Computed values

[r²SCAN on r²SCAN+rVV10 geometries] dehydrated amorphous SiO2 with strained, exposed Si sites and 1.4 free OH/nm², C atom (in C2F3O2; bonded to 3 F and C) of reacted CF3COOH (split into C2F3O2 (on Si) and H (on O)), coverage = 0.69/nm2 (remark: one small patch, and a learned potential made the glass; the surface is metastable, as it has a lower form; other products may be lower): Q_Bader of C (ground state) = 1.92 e, atoms-in-molecules (AIM) charge on C with the core vacancy present and its charge counted = 0.95 e, screening electrons gained by the adsorbate with the core hole (Bader count, which overstates charge transfer) = 0.07
[DFT (r2SCAN)] a-In–Ga–Zn–O with cation ratio In:Ga:Zn = 2:1:1, Ga atom (bonded to 5 O at 1.88 to 2.01 Å), pristine, quenched model 7 (remark: such values missed their lab check; a learned potential made the glass; the sign means little, as η is near 1): ⁷¹Ga quadrupole coupling constant (C_Q) = -8.6 MHz, asymmetry parameter η of the electric field gradient tensor = 0.93
[RPBE on r²SCAN geometries] WC (P-6m2, No. 187), point defect Ag_W, chemical-potential range limited by precipitation of the pure elements or by vacancies forming spontaneously, without other compounds as competing phases (remark: not checked against measurements): heat of solution of bulk silver at the W-rich limit = 5.64 eV, heat of solution of bulk silver at the C-rich limit = 5.23 eV
[r²SCAN+rVV10] amorphous Al2O3 with 7.2 OH per 100 Å² of surface, H2 adsorbed on a full inhibitor layer of acetic acid (bound by AcOH + OH* → C2H3O2* + H2O; 5.4 per nm²), lateral cell area: 1.11 nm² (remark: one patch of a glass that a learned potential made; the reference surface relaxed to a lower form; the slab has a lower form): μ_cell(after adsorption) − μ_cell(before adsorption), positive for the positive end outward = -0.03 e Å, ΔE_ZPE of adsorption = 0.06 eV, harmonic adsorption entropy at 250 °C and 1 bar = -78 J/(mol K)
[scalar-relativistic ωB97M-V] an isolated pair of neutral Ti and Ba atoms, lowest electronic state found, head-on collision, by centre-of-mass energy (remark: not checked against measurements): r_min at 1000 eV = 0.614 Å, r_min at 3000 eV = 0.4334 Å
[PBEsol ΔSCF on HSE06 geometries] amorphous SiO2 film on amorphous InGaZnO4, Ga atom (bonded to 5 O at 1.83 to 2.17 Å; 6.5 Å into the amorphous InGaZnO4 from the interface) in a stack (remark: atoms' shifts narrowly missed their lab check; one small model of the interface): Ga 2p chemical shift from the average binding energy in the bulk-like region of the amorphous InGaZnO4 = -0.19 eV, Ga 2p binding energy shift without final-state screening, measured from the average line inside the amorphous InGaZnO4 = -0.20 eV, final-state (relaxation) component of the Ga 2p chemical shift referenced to the mean peak position inside the amorphous InGaZnO4 = 0.01 eV
[binary-encounter-Bethe (BEB) theory on Hartree-Fock orbitals with an ωB97M-V threshold] gaseous MeNO2, name: nitromethane (remark: not checked against measurements): total cross section for ionization by electron impact at 12 eV = 0.0334 Å², total cross section for ionization by electron impact at 15 eV = 0.349 Å², total cross section for ionization by electron impact at 20 eV = 1.27 Å², total cross section for ionization by electron impact at 30 eV = 3.33 Å², total cross section for ionization by electron impact at 50 eV = 5.53 Å², total cross section for ionization by electron impact at 70 eV = 6.33 Å²
[r²SCAN with HSE06 band edges] ceria (CeO2) (Fm-3m, No. 225), point defect C_i (remark: a lower state may be missing): E_ZPL (hole capture, initial charge +3) = 2.32 eV, lattice relaxation energy for hole capture by the +3 charge state = 0.44 eV, ⟨ħω⟩ (h⁺ capture, initial q = +3) = 73 meV, lower-bound Huang-Rhys factor for capture of a hole by the defect with charge +3 = 6.1, classical hole capture barrier from the configuration coordinate diagram (initial charge +3) = 2.00 eV, emission FWHM at 300 K for hole capture in charge state +3 = 0.45 eV
[CCSD(T)//ωB97X-D3(BJ)] gas-phase dissociative electron attachment e⁻ + La(vinyl)Cl2 → La(vinyl)Cl⁻ (rearranged) + Cl (remark: not checked against measurements; spin-contaminated): Eth (thermochemical, 0 K) = 4.36 eV
[DFT-PBEsol] MgO, point defect Rh_Mg, charge state +1: shortest Rh–O distance around Rh (×6) = 2.07 Å, radial force constant kr between Rh and each of its 6 nearest O neighbours = 8.4 eV/Å²
[DFT (r2SCAN)] TaPt2 (Cmcm), axes c < b < a: lattice constant a = 8.435 Å, b lattice parameter = 4.811 Å, lattice constant c = 4.770 Å; vs lab value: a = 8.403, b = 4.785, c = 4.744 Å (diffraction, on the paper's own axes)
[r²SCAN+rVV10] bare (111)-oriented rhodium surface, Hf atom (in C6H18HfN3; bonded to 3 N, and to 3 Rh of the surface) of the adsorbed product of the step Hf(NMe2)4 → Hf(NMe2)3* + NMe2*, coverage = 1.01/nm2 (remark: the product may have lower forms): min. Hf-N bond distance = 2.05 Å, longest Hf–N bond = 2.13 Å, shortest Hf–Rh bond length to the surface = 2.54 Å, length of the longest bond from hafnium to surface rhodium = 2.76 Å, height h above the top non-H atom of the adsorbate-free slab = 2.2 Å